Compound	Space group	System	Theory	Result	observed
rocksalt titanium nitride	Fm-3m	sulfur substituting for nitrogen, 12.5% S doping	GGA-PBE	a-axis lattice constant 4.352 angstrom; average distance from the dopant site to its 6 nearest neighbors 2.357 angstrom; relative change in volume per atom 7.551 %	-
Pt2GeSi	P21/m	Zn substituting for Pt (site 2 of 2), 12.5% Zn	GGA-PBEsol	a-axis lattice constant 5.626 angstrom; unit-cell edge length b 3.676 angstrom; lattice parameter c 6.064 angstrom; average distance from the dopant site to its 10 nearest neighbors 2.713 angstrom; relative change in volume per atom 0.751 %	-
lead antimonide Pb4Sb	P-1	aluminum substituting for lead (next to 10 Pb and 2 Sb), site fraction 1/28	GGA-PBE	a-axis lattice constant 3.660 angstrom; unit-cell edge length b 6.320 angstrom; lattice parameter c 7.292 angstrom; relative change in volume per atom -0.456 %	-
Al6 As3 N2 P1	P31m	-	r2SCAN meta-GGA	a-axis lattice constant 6.338 angstrom; lattice parameter c 6.032 angstrom	-
MgZnCl4	C2/m	Ga substituting for Zn, 25% Ga	PBE+D3(BJ)	a-axis lattice constant 11.89 angstrom; unit-cell edge length b 3.611 angstrom; lattice parameter c 6.252 angstrom; average distance from the dopant site to its 6 nearest neighbors 2.593 angstrom; relative change in volume per atom 1.794 %	-
InGa2PAs2	P3m1	Si substituting for Ga (next to 1 As and 3 P), 5.56% Si	GGA-PBE	a-axis lattice constant 4.117 angstrom; lattice parameter c 10.09 angstrom; average distance from the dopant site to its 4 nearest neighbors 2.396 angstrom; relative change in volume per atom 0.189 %	-
tantalum niobium nitride TaNb2N3	P-62m	-	r2SCAN meta-GGA	a-axis lattice constant 5.109 angstrom; lattice parameter c 2.880 angstrom; D_calc 10.43 g/cm^3; average distance from each atom to its closest neighbor 2.221 angstrom; average distance between Ta and its 6 nearest neighbours 2.212 angstrom	-
cobalt aluminide (CoAl)	P4/mmm	-2% biaxial strain in the (001) plane	GGA-PBE	a-axis lattice constant 2.794 angstrom; lattice parameter c 2.909 angstrom	-
PbSi5	P3m1	Al substituting for Pb, 1 in 4	GGA-PBEsol	a-axis lattice constant 3.944 angstrom; lattice parameter c 9.903 angstrom; average distance from the dopant site to its 4 nearest neighbors 2.411 angstrom; relative change in volume per atom -2.127 %	-
Bi2Te3	R-3m	-	PBE+D3(BJ)	a-axis lattice constant 4.386 angstrom; lattice parameter c 30.25 angstrom; D_calc 7.918 g/cm^3; average distance from each atom to its closest neighbor 3.105 angstrom; average distance between Bi and its 6 nearest neighbours 3.156 angstrom	a = 4.38, c = 30.36 Å (trigonal, layered), density = 7.859 g/cm³ (hexagonal, 298 K)
6H-Ba4Ta2O9	P6_3/m	-	GGA-PBEsol	a-axis lattice constant 6.047 angstrom; lattice parameter c 16.45 angstrom	a = 6.189, c = 16.128 Å (diffraction)
Rb2MnS2	Ibam	-	GGA-PBE	a-axis lattice constant 7.136 angstrom; unit-cell edge length b 13.29 angstrom; lattice parameter c 6.422 angstrom	a = 7.119, b = 13.14, c = 6.295 Å (diffraction, on the paper's own axes)
Li2MgTl intermetallic	Fm-3m	zinc substituting for thallium, 6.25% Zn doping	GGA-PBEsol	a-axis lattice constant 6.649 angstrom; average distance from the dopant site to its 8 nearest neighbors 2.831 angstrom; relative change in volume per atom -0.828 %	-
Br1 Co1 S1	Pmmn	-	rev-vdW-DF2	a-axis lattice constant 3.388 angstrom; unit-cell edge length b 4.394 angstrom; lattice parameter c 7.843 angstrom; D_calc 4.861 g/cm^3; average distance from each atom to its closest neighbor 2.287 angstrom; mean interlayer d-spacing 7.843 angstrom	-
Ge2 Se1 Sn1 Te2	P3m1	-	GGA-PBEsol	a-axis lattice constant 4.170 angstrom; lattice parameter c 10.55 angstrom	-
ordered Zr0.5Ti0.5Si	Pmn2_1	-	GGA-PBEsol	a-axis lattice constant 3.698 angstrom; unit-cell edge length b 6.696 angstrom; lattice parameter c 5.137 angstrom; D_calc 5.097 g/cm^3; average distance from each atom to its closest neighbor 2.523 angstrom; shortest interatomic contact 2.424 angstrom	-
ordered Sn0.2Ge0.4Si0.4	Cm	-	GGA-PBE	a-axis lattice constant 7.145 angstrom; unit-cell edge length b 4.130 angstrom; lattice parameter c 16.96 angstrom	-
kesterite CZTS	-	gallium substituting for tin, site fraction 1/4	GGA-PBEsol	a-axis lattice constant 5.334 angstrom; lattice parameter c 10.75 angstrom; relative change in volume per atom -1.720 %	-
Ba1 Cd1 F1 Sb1	P4/nmm	-	r2SCAN meta-GGA	a-axis lattice constant 4.618 angstrom; lattice parameter c 9.776 angstrom; D_calc 6.219 g/cm^3; average distance from each atom to its closest neighbor 2.811 angstrom; shortest interatomic contact 2.681 angstrom	a = 4.579 Å (single crystal, 200 K, single-crystal diffraction)
Na3WMo2O6	C2/m	-	GGA-PBE	a-axis lattice constant 12.02 angstrom; unit-cell edge length b 2.837 angstrom; lattice parameter c 8.936 angstrom; D_calc 6.985 g/cm^3; average distance from each atom to its closest neighbor 2.171 angstrom; β (conventional cell) 122.5 °	-
Se1 Te1 W1	-	two-dimensional (2D) nanosheet	GGA-PBEsol	a-axis lattice constant 3.381 angstrom; average distance from each atom to its closest neighbor 2.592 angstrom; thickness between the outermost atoms 3.487 angstrom; average distance between W and its 6 nearest neighbours 2.619 angstrom	-
Si7C	Amm2	-	r2SCAN meta-GGA	a-axis lattice constant 3.646 angstrom; unit-cell edge length b 7.355 angstrom; lattice parameter c 10.39 angstrom	-
ordered Mg0.5Zn0.5Se	P6_3mc	copper substituting for zinc, 25% Cu doping	GGA-PBE	a-axis lattice constant 4.128 angstrom; lattice parameter c 13.52 angstrom; average distance from the dopant site to its 4 nearest neighbors 2.460 angstrom; relative change in volume per atom -1.316 %	-
Bi1 Sb3 Se2 Te4	-	two-dimensional (2D) nanosheet	GGA-PBEsol	a-axis lattice constant 4.183 angstrom; unit-cell edge length b 7.257 angstrom; average distance from each atom to its closest neighbor 2.969 angstrom; thickness between the outermost atoms 7.091 angstrom; average distance between Te and its 3 nearest neighbours 2.981 angstrom	-